Computed values

1. zinc-blende BP (space group F-43m): DFT-PBE volume 11.7 Å³ per atom [experiment: volume = 11.68 Å³/atom (diffraction)]
2. ordered In0.5Al0.5Bi (space group R-3m): DFT-PBE volume 29.3 Å³ per atom
3. LaBi2Pb (space group P4/mmm): DFT (LDA) volume 29.4 Å³ per atom
4. Ga4PN2As (space group Pmm2): DFT-PBE volume 16.5 Å³ per atom